Simulation summary

Crystal & Space group & Case & observed & Functional & Result \\
\hline
H$_4$NF & P6$_3$mc, hexagonal & - & - & HSE06@PBE & computed largest gap near E$_F$ 8.017 eV; computed ε(lowest unoccupied) − ε(highest occupied) 8.017 eV \\
Pb4Te3S & Pm-3m & - & - & PET-OMAD-S (machine-learned potential) & ΔH$_f$ -0.4 eV per atom \\
chalcopyrite ZnSnP2 & I-42d & (110) surface, 8.0 Å film & ZnSnP2 (I-42d): ionisation energy = 5.2 eV & DFT-PBEsol & ionization potential (IP) 5.2 eV \\
SrMg$_2$N$_2$(11$\bar{2}$0) surface & P$\bar{3}$m1, trigonal & thickness t = 7.3 Å & - & PET-OMAD-S (machine-learned potential) & surface energy per unit area 1.4 J/m² \\
zinc-blende cadmium selenide & - & - & CdSe (P63mc): volume = 28.05 Å³/atom (diffraction) & DFT-PBEsol & mean atomic volume 28 Å3/atom \\
CoPtCu & P3m1, trigonal & - & - & SevenNet-l3i5 (machine-learned potential) & mean atomic volume 13 Å3/atom \\
wurtzite magnesium telluride(10$\bar{1}$0) surface & - & thickness t = 16.0 Å & - & DFT-PBE & ionization potential (IP) 5.8 eV \\
GaAl$_3$N$_4$(010) surface & Cm, monoclinic & thickness t = 7.8 Å & Al0.75Ga0.25N (alloy, wurtzite, P63mc): band gap = 5.25 eV (film, 300 K, deep-UV photoluminescence) & DFT-PBEsol & computed E$_g$ 2.5 eV \\